Calculated properties

In experiments on unstrained PtGe (Pnma), the volume is 16.14 Å³/atom (diffraction). PET-OMat-S (machine-learned potential) predicts that MnP-type PtGe (Pnma) (+1.5% biaxial strain in the (001) plane) has a volume per atom of 17 Å³/atom.